Simulation summary

W-Pt-Al compound W6PtAl [P-4m2] | EAM (force field) | atomic volume: 16.7 Å³/atom
Mg-Cu-Zn compound MgCu6Zn [P4/mmm] | LDA | atomic volume: 11.7 Å³/atom
HfV2TiSi8 (hafnium vanadium titanium silicide) [Cm], +1% biaxial strain in the (001) plane | PBEsol | atomic volume: 14.0 Å³/atom
In-Al compound InAl2 [P-3m1] | PBEsol | atomic volume: 19.6 Å³/atom
hcp V | PET-OMat-S (machine-learned potential) | atomic volume: 13.9 Å³/atom [observed: V (Im-3m): volume = 13.88 Å³/atom (diffraction)]
HfTiC2 [P4/mmm] | LDA | atomic volume: 11.0 Å³/atom
Co-Pd-Ni compound Co2PdNi [Cmmm] | MACE-MPA-0 (machine-learned potential) | atomic volume: 12.2 Å³/atom
YSc2In2N5 (yttrium scandium indium nitride) [R-3m] | MACE-MPA-0+D3(BJ) (machine-learned potential) | atomic volume: 12.4 Å³/atom
B2NP [P-6m2] | rev-vdW-DF2 | atomic volume: 13.2 Å³/atom
Ni3SO6 [R3], +1.5% biaxial strain in the (0001) plane | r2SCAN+rVV10 (remark: not the ground state) | atomic volume: 9.2 Å³/atom
Cd5Hg3S7Se [R3m] | Stillinger-Weber (force field) | atomic volume: 25.3 Å³/atom
Sn2GeSi2 [R3m] | PET-MAD-S 1.6 (machine-learned potential) | atomic volume: 26.5 Å³/atom
luzonite Ga3AlAs4 [P-43m] | GFN1-xTB (tight binding) | atomic volume: 23.4 Å³/atom
tetragonal BaTiO3 [P4mm] | PBEsol | atomic volume: 12.7 Å³/atom [observed: volume = 12.86 Å³/atom (diffraction)]
Ti-W-Al compound TiWAl4 [Amm2], +1% uniaxial strain along [001] | PBEsol | atomic volume: 15.2 Å³/atom
Fe3SO6 [R3] | PBE+U | atomic volume: 12.5 Å³/atom
SnZn2PSb [P4mm] | PET-OMat-S (machine-learned potential) | atomic volume: 25.1 Å³/atom
FeAsO3 [R3m] | PBEsol (remark: not the ground state) | atomic volume: 13.1 Å³/atom
BiNbSe4 (bismuth niobium selenide) [P2/m] | PBE+D3(BJ) | atomic volume: 24.8 Å³/atom
δ-MgB2H8 | r2SCAN+D4 | atomic volume: 8.3 Å³/atom
SrCaRu2O6 (strontium calcium ruthenium oxide) [I-42m], -0.5% biaxial strain in the (001) plane | SevenNet-l3i5 (machine-learned potential) | atomic volume: 12.1 Å³/atom
rocksalt LiCl, at 12 GPa | LDA | atomic volume: 12.6 Å³/atom [observed: LiCl (Fm-3m) at ambient pressure: volume = 17.00 Å³/atom (diffraction)]
cubic BaZrO3 [Pm-3m] | PBE | atomic volume: 15.1 Å³/atom [observed: volume = 14.73 Å³/atom (diffraction)]
NiMnSb (nickel manganese antimonide) [I-4m2] | PET-OMat-S (machine-learned potential) (remark: not the ground state) | atomic volume: 17.2 Å³/atom [observed: NiMnSb (F-43m): volume = 17.16 Å³/atom (diffraction)]
AgAlTe2 (silver aluminum telluride) [Amm2] | PBE+D3 | atomic volume: 27.0 Å³/atom [observed: AgAlTe2 (I-42d): volume = 29.31 Å³/atom (diffraction)]
Sr3Ru2O5Br2 [I4/mmm] | PBEsol | atomic volume: 16.8 Å³/atom
In3GaAs2Sb2 [P-4m2] | PET-OMAD-S (machine-learned potential) | atomic volume: 29.9 Å³/atom
Cs2Sn2Cl3Br3 [Pmm2] | r²SCAN | atomic volume: 37.7 Å³/atom
TaNbN2 (tantalum niobium nitride) [P-3m1] | PBEsol | atomic volume: 10.6 Å³/atom
HfGe2SiO8 [P3], -1.2% biaxial strain in the (0001) plane | PBE | atomic volume: 19.5 Å³/atom
BeNi [Pm-3m] | CHGNet 0.3.0 (machine-learned potential) | atomic volume: 8.8 Å³/atom
Cd3ZnSe4 (cadmium zinc selenide) [Cm] | PBE | atomic volume: 28.0 Å³/atom